DFT results

| formula | space group | method | remark | elastic constant C33 [GPa] | elastic constant C44 [GPa] | elastic constant C66 [GPa] | lab value |
|---|---|---|---|---|---|---|---|
| zinc-blende BeTe | - | PBE0 | - | 104 | 53.4 | 53.4 | - |
| α-quartz-type GaAsO4 | P3121 | r2SCAN+rVV10 | - | 109 | 27.3 | 15.8 | C33 103.5 GPa (single crystal, Brillouin spectroscopy), C44 30.7 GPa (single crystal, Brillouin spectroscopy), C66 19.12 GPa (single crystal, Brillouin spectroscopy) |
| tetragonal zircon BiVO4 | I41/amd | r2SCAN0 | - | 313 | 41.3 | 10.1 | - |
| CaTiSiO5 | C2/c | LDA | - | 254 | 50.4 | 62.6 | - |
| dolomite (CaMg(CO3)2) | - | revTPSS | - | 106 | 39.8 | 65.6 | C33 113 GPa (dolomite, 298 K), C44 39.8 GPa (ultrasonic) |
| ilmenite FeTiO3 | R-3 | vdW-DF2 | - | 217 | 44.6 | 68.5 | - |
| LaRu4Sb12 | Im-3 | HSE06+D3 | perhaps far from converged in the k-mesh | 249 | 48.3 | 48.3 | - |
| hcp Tm | - | optB88-vdW | - | 95.3 | 30.3 | 30.7 | C33 81.5 GPa (ultrasonic velocities at room temperature), C44 28.2 GPa (ultrasonic velocities at room temperature) |
| hexagonal LuMnO3 | P63cm | r2SCAN+rVV10 | - | 372 | 105 | 56.7 | - |
| Mo2N | I41/amd | PBE | - | 380 | 50.2 | 149 | - |
| NiAs-type NiS | - | B3LYP | - | 167 | 34.6 | 50.5 | - |
| Bi2MnTe4 | R-3m | PBE0 | - | 12.4 | 6.9 | 21.7 | - |
| half-Heusler ZrCoSb | - | rVV10 | - | 251 | 64.5 | 64.5 | - |
| fluorite-type AuGa2 | - | BEEF-vdW | - | 63.1 | 18.2 | 18.2 | - |
| PbHfO3 | Pbam | HSE06 | - | 255 | 78.0 | 83.8 | - |
| A15 Cr3Si | - | revPBE+D3 | - | 544 | 161 | 161 | C44 129 GPa |
| BiCuOSe | P4/nmm | revTPSS | - | 95.9 | 36.7 | 48.8 | - |
| L12 ZrRh3 | Pm-3m | rev-vdW-DF2 | - | 336 | 150 | 150 | - |
| sillenite-type Bi12SiO20 | - | PBEsol | - | 127 | 25.9 | 25.9 | C44 24.7 GPa (cubic, single crystal, 298 K) |
| RhSb3 | Im-3 | PBE | - | 172 | 45.6 | 45.6 | - |
| L12 Cu3Au | - | HSE06+D3 | - | 205 | 91.5 | 91.5 | C44 66.3 GPa (single crystal) |
| γ-Ni31Si12 | - | r²SCAN | - | 333 | 65.8 | 78.8 | - |
| K2Mg(CO3)2 | R-3m | SCAN | - | 67.9 | 2.0 | 67.7 | - |
| BeAlSiO4(OH) | P21/c | PBE | - | 295 | 98.4 | 75.5 | - |
| YB6 | Pm-3m | PBEsol | - | 473 | 31.9 | 31.9 | - |
| hcp Er | - | MS2 | - | 95.4 | 31.2 | 31.9 | C33 85.54 GPa (hexagonal, single crystal, 298 K), C44 27.4 GPa (295 K, measured values compiled by Hearmon) |
| CsMnBr3 | P63/mmc | revPBE+D3 | D3 may have made this false | 37.8 | 4.2 | 8.2 | C33 39.3 GPa (single crystal, 298 K, ultrasonic phase comparison), C44 2.9 GPa (single crystal, 298 K, ultrasonic phase comparison) |
| cubic Na2S | - | optB86b-vdW | - | 55.0 | 18.0 | 18.0 | C44 21.3 GPa (antifluorite) |
| rock-salt LiCl | - | vdW-DF3-opt2 | - | 64.4 | 26.8 | 26.8 | C44 24.9 GPa (300 K) |
| HoMnO3 | P63cm | vdW-DF2 | - | 291 | 88.8 | 55.8 | - |
| scheelite HfGeO4 | - | vdW-DF2 | - | 268 | 69.0 | 103 | - |
| pyrochlore Yb2Ti2O7 | - | LAK | - | 362 | 99.8 | 99.8 | - |